{"compound": "Sn4Pt2Mg3", "space_group": "C2/m", "method": "r2SCAN", "density of states within about 0.2 eV of the Fermi level [states/eV per atom]": 0.324}
{"compound": "Ca4Au4AsPBi2", "space_group": "P3m1", "method": "SevenNet-0 (machine-learned potential)", "bulk modulus [GPa]": 45}
{"compound": "Cu6ZrY2", "space_group": "P6/mmm", "method": "PET-OMat-S (machine-learned potential)", "lowest optical phonon at the zone centre (negative if imaginary) [cm⁻¹]": 84.99}
{"compound": "MnP-type SnPd", "system": "+1.6% uniaxial strain along [010]", "experimental value": "unstrained SnPd (Pnma): volume 18.74 Å³/atom (diffraction)", "method": "PET-MAD-S 1.6 (machine-learned potential)", "volume [Å³ per atom]": 19.6}
{"compound": "CdAl4P4Te", "space_group": "R3m", "method": "PET-OMat-S (machine-learned potential)", "volume [Å³ per atom]": 23.2}
{"compound": "La3AsS3", "space_group": "P2_1/m", "method": "SOGGA", "formation energy [eV per atom]": -1.91}
{"compound": "FeSc2Mg", "space_group": "P4/mmm", "system": "+1% biaxial strain in the (001) plane", "method": "r2SCAN", "density of states within about 0.2 eV of the Fermi level [states/eV per atom]": 0.339, "energy relative to the unstrained cell [meV/atom]": 1.880, "mean in-plane stress, positive in tension [GPa]": 1.452}
{"compound": "Ba2SrY3Ag3Sn3", "space_group": "Imm2", "method": "r2SCAN", "formation energy [eV per atom]": -0.48}
{"compound": "TiCsSe2", "space_group": "C2/c", "method": "r2SCAN", "remark": "doubtful", "electron effective mass [electron masses]": 1.82}
{"compound": "Ni4Co5Rh", "space_group": "P3m1", "system": "-0.75% biaxial strain in the (0001) plane", "method": "PBEsol", "volume [Å³ per atom]": 10.7}
{"compound": "Hf3ZnO", "space_group": "Cmcm", "method": "HSE06", "density of states within about 0.2 eV of the Fermi level [states/eV per atom]": 0.376}
{"compound": "MgHg2Zn3Te6", "space_group": "P3m1", "system": "-3.6% biaxial strain in the (10-10) plane", "method": "PBEsol", "volume [Å³ per atom]": 29.9}
{"compound": "ZnInGeAs3", "space_group": "Cm", "method": "MACE-MPA-0 (machine-learned potential)", "lowest optical phonon at the zone centre (negative if imaginary) [cm⁻¹]": 59.45}
{"compound": "MgGeP2", "space_group": "I-42d", "experimental value": "MgGeP2 (sphalerite, F-43m): density 2.92 g/cm³ (298 K, X-ray)", "method": "r2SCAN", "lattice constant a [Å]": 5.757, "lattice constant c [Å]": 10.62, "density [g/cm³]": 3.000, "mean distance to the nearest neighbour [Å]": 2.382}
{"compound": "La2Sb4O8BrCl", "space_group": "I4/mmm", "method": "M06-SX", "calculated smallest direct gap [eV]": 2.868}
{"compound": "tungsten telluride (WTe2)", "space_group": "P-6m2", "experimental value": "WTe2 (orthorhombic, Pmn21): density 9.43 g/cm³ (298 K)", "method": "rev-vdW-DF2", "lattice constant a [Å]": 3.541, "lattice constant c [Å]": 28.71, "density [g/cm³]": 9.353, "mean distance to the nearest neighbour [Å]": 2.737}
{"compound": "PdAgPt4Ge2", "space_group": "Cm", "method": "OFR2", "density of states within about 0.2 eV of the Fermi level [states/eV per atom]": 0.378}
{"compound": "NbAlSc2O7", "space_group": "C2/m", "system": "C2/m order with 0% unlike pairs", "method": "HSE12", "onset of strong absorption (10 per μm) [eV]": 6.070, "reflectance at 589 nm [%]": 9.601, "refractive index at 589 nm": 1.898, "extinction coefficient at 589 nm": 0.000, "refractive index at 193 nm": 2.455, "extinction coefficient at 193 nm": 0.312}
{"compound": "ScAl2N3", "space_group": "Amm2", "method": "HSE06", "volume [Å³ per atom]": 11.0}
{"compound": "CdBe4S3Te2", "space_group": "Imm2", "method": "SCAN", "calculated smallest direct gap [eV]": 1.706}
{"compound": "CuZn2La2", "space_group": "C2/m", "method": "r2SCAN", "formation energy [eV per atom]": -0.29}
{"compound": "Sn2ZnO5", "space_group": "C2/c", "system": "on the lattice of ZnGe2O5", "method": "GW (G₀W₀@r²SCAN)", "calculated band gap [eV]": 3.73}
{"compound": "Pd5NiSi3", "space_group": "I-4m2", "system": "-1.5% uniaxial strain along [100], other dimensions held", "method": "HSEsol", "density of states within about 0.2 eV of the Fermi level [states/eV per atom]": 0.334, "energy relative to the unstrained cell [meV/atom]": 2.876, "uniaxial stress, positive in tension [GPa]": -4.238}
{"compound": "1T-Lu2CCl2", "method": "rVV10", "remark": "doubtful", "hole mass (harmonic mean over directions) [m_e]": 0.940}